First-principles data

Calculations on bismuth cobaltite (BiCoO₃) in P2₁/m, no. 11 with r2SCAN+U yield a cell volume per atom of 12.4 Å³ per atom. Calculations on RbAcMo2O8 in I-4 with DFT-r2SCAN yield a cell volume per atom of 16.1 Å³ per atom. With r2SCAN+rVV10, we obtain for Ba₂TeSe in R3̄m, no. 166 a cell volume per atom of 39.5 Å³ per atom. Calculations on zinc pyrophosphate (Zn₂P₂O₇) in C2/c, no. 15 with DFT-r2SCAN yield a cell volume per atom of 11.1 Å³ per atom. In experiments on it, the volume is 10.96 Å³/atom (diffraction). Calculations on ε-FeSi in P213 with DFT-r2SCAN yield a cell volume per atom of 11.0 Å³ per atom. With DFT-r2SCAN, we obtain for Ba3Nd8HgPd4O20 in I4/m a cell volume per atom of 14.9 Å³ per atom. Calculations on KAgCa2Cl6 in Cmcm with r2SCAN+rVV10 yield a cell volume per atom of 26.5 Å³ per atom. With DFT-PBEsol, we obtain for BeCo₂Si in Fm3̄m, no. 225 a cell volume per atom of 9.3 Å³ per atom. Calculations on LaRu2Al3 in P6/mmm with DFT-r2SCAN yield a cell volume per atom of 18.0 Å³ per atom. Calculations on Ni₂YCa₂ in R3̄, no. 148 with DFT-r2SCAN yield a cell volume per atom of 24.2 Å³ per atom. With r2SCAN+rVV10, we obtain for Ba2SiSe4 in P21/m a cell volume per atom of 30.0 Å³ per atom. With DFT-PBE, we obtain for KRh2P2 in I4/mmm a cell volume per atom of 20.5 Å³ per atom. As measured, KRh2P2 (I4/mmm) has a volume of 19.59 Å³/atom (diffraction). With DFT-r2SCAN, we obtain for Be in P63/mmc a cell volume per atom of 7.9 Å³ per atom. Measurements on it find a volume of 8.11 Å³/atom (diffraction). With DFT-r2SCAN, we obtain for ULuSi in P4/nmm, no. 129 a cell volume per atom of 21.1 Å³ per atom. Calculations on BiCd2O2(PO4) in Cc with DFT-r2SCAN yield a cell volume per atom of 13.9 Å³ per atom. Calculations on tantalum oxide dichloride (TaOCl₂) in C2/m, no. 12 with HSE06+D3 yield a cell volume per atom of 19.4 Å³ per atom.